- Cs3SO4H in P-43m, -1% uniaxial strain along [111]: HSE06 unit-cell parameter a 6.004 Å, density 3.804 g/cm^3, nearest-neighbor distance averaged over all atoms 2.153 Å, shortest O–neighbor distance in the first coordination shell 1.476 Å, maximum first-shell O–neighbour separation r$_{max}$ 1.476 Å, average Poisson strain 0.282 %
- Sc3P2Bi in P63/mmc: r²SCAN unit-cell parameter a 3.829 Å, lattice constant c 20.08 Å, density 5.285 g/cm^3, nearest-neighbor distance averaged over all atoms 2.698 Å
- BaCu2Se2 in Pnma, +3% biaxial strain in the (001) plane: r²SCAN unit-cell parameter a 9.877 Å, b 4.324 Å, lattice constant c 10.55 Å, density 6.227 g/cm^3, nearest-neighbor distance averaged over all atoms 2.621 Å, shortest Ba–neighbor distance in the first coordination shell 3.171 Å [experiment: BaCu2Se2 (Pnma): a = 9.594, b = 4.214, c = 10.775 Å (diffraction, on the paper's own axes)]
- Ti$_2$TaCu$_6$ in P6/mmm, hexagonal, external pressure of 1.5 GPa: r²SCAN unit-cell parameter a 7.302 Å, lattice constant c 2.553 Å, density 9.269 g/cm^3, nearest-neighbor distance averaged over all atoms 2.459 Å, shortest Cu–neighbor distance in the first coordination shell 2.412 Å, maximum first-shell Cu–neighbour separation r$_{max}$ 2.758 Å
- YRh$_2$GaSi in P4/nmm, tetragonal: PBEsol unit-cell parameter a 4.054 Å, lattice constant c 10.13 Å, density 7.832 g/cm^3, nearest-neighbor distance averaged over all atoms 2.524 Å
- B19 TiAu martensite, uniaxial strain ε = +1.5% along [010]: r²SCAN unit-cell parameter a 4.592 Å, b 3.028 Å, lattice constant c 4.888 Å, density 11.96 g/cm^3, nearest-neighbor distance averaged over all atoms 2.833 Å, shortest Au–neighbor distance in the first coordination shell 2.833 Å [experiment: TiAu (orthorhombic Pmma): a = 4.622, b = 2.914, c = 4.897 Å (5 K, neutron powder diffraction, on the paper's own axes)]
- BaSr5Au4Zn4As8 in C2/m, at 2 GPa: r²SCAN unit-cell parameter a 32.16 Å, b 4.385 Å, lattice constant c 7.590 Å, density 7.101 g/cm^3, nearest-neighbor distance averaged over all atoms 2.713 Å, shortest Au–neighbor distance in the first coordination shell 2.506 Å
- CoAsS in Pmn2$_1$, orthorhombic: r²SCAN unit-cell parameter a 3.464 Å, b 4.582 Å, lattice constant c 5.544 Å, density 6.262 g/cm^3, nearest-neighbor distance averaged over all atoms 2.268 Å [experiment: CoAsS (cobaltite, Pca21): density = 6.33 g/cm³ (natural mineral)]
- Sr$_2$CaBi$_2$ in Cmc2$_1$, orthorhombic: PBEsol unit-cell parameter a 5.124 Å, b 18.98 Å, lattice constant c 7.546 Å, density 5.732 g/cm^3, nearest-neighbor distance averaged over all atoms 3.233 Å, shortest Bi–neighbor distance in the first coordination shell 3.055 Å
- Y2Co4SiGe in Amm2, spins ferromagnetic: PBEsol unit-cell parameter a 3.807 Å, b 3.885 Å, lattice constant c 16.48 Å, density 7.008 g/cm^3, nearest-neighbor distance averaged over all atoms 2.412 Å
- MgB$_4$ in Pnma, orthorhombic, under biaxial strain of +1.2% in the (100) plane: HSE06 unit-cell parameter a 5.398 Å, b 4.425 Å, lattice constant c 7.494 Å, density 2.506 g/cm^3, nearest-neighbor distance averaged over all atoms 1.846 Å, shortest B–neighbor distance in the first coordination shell 1.700 Å [experiment: MgB4 (Pnma): a = 5.464, b = 4.428, c = 7.472 Å (diffraction, on the paper's own axes); unstrained MgB4 (Pnma): density = 2.495 g/cm³ (pycnometry)]
- Y$_4$CoNi$_3$Sn$_2$ in Cm, monoclinic, under biaxial strain of -1% in the (010) plane: r²SCAN unit-cell parameter a 7.635 Å, b 7.637 Å, lattice constant c 7.109 Å, density 6.886 g/cm^3, nearest-neighbor distance averaged over all atoms 2.611 Å, shortest Sn–neighbor distance in the first coordination shell 2.718 Å
- CsK$_2$InBr$_4$ in I4/mmm, tetragonal: HSE06 unit-cell parameter a 6.901 Å, lattice constant c 13.70 Å, density 3.286 g/cm^3, nearest-neighbor distance averaged over all atoms 3.369 Å, shortest K–neighbor distance in the first coordination shell 3.425 Å, maximum first-shell K–neighbour separation r$_{max}$ 3.454 Å
- BaAg$_2$GeS$_3$Se in P2$_1$, monoclinic, under biaxial strain of -1% in the (100) plane: HSE06 unit-cell parameter a 7.250 Å, b 6.739 Å, lattice constant c 8.100 Å, density 5.042 g/cm^3, nearest-neighbor distance averaged over all atoms 2.423 Å, shortest Se–neighbor distance in the first coordination shell 2.352 Å
- Al$_3$B$_4$P$_5$As$_2$ in Imm2, orthorhombic, under biaxial strain of +0.75% in the (010) plane: r²SCAN unit-cell parameter a 3.517 Å, b 3.489 Å, lattice constant c 36.34 Å, density 3.194 g/cm^3, nearest-neighbor distance averaged over all atoms 2.159 Å, shortest Al–neighbor distance in the first coordination shell 2.299 Å
- C40 TiSi$_2$, external pressure of 3 GPa: r²SCAN unit-cell parameter a 4.673 Å, lattice constant c 6.526 Å, density 4.199 g/cm^3, nearest-neighbor distance averaged over all atoms 2.549 Å, shortest Ti–neighbor distance in the first coordination shell 2.570 Å, maximum first-shell Ti–neighbour separation r$_{max}$ 2.738 Å [experiment: TiSi2 (C54, Fddd) at ambient pressure: density = 4.126 g/cm³ (X-ray); TiSi2 (P6422): a = 4.71, c = 6.53 Å (film, convergent-beam electron diffraction with pattern matching)]